First-principles data

Calculations on BaMg2Si2 [I4/mmm, No. 139] with DFT (r2SCAN) yield a lattice constant a of 4.654 Å and a lattice constant c of 11.011 Å. In experiments on it, a = 4.65, c = 11.09 Å (diffraction).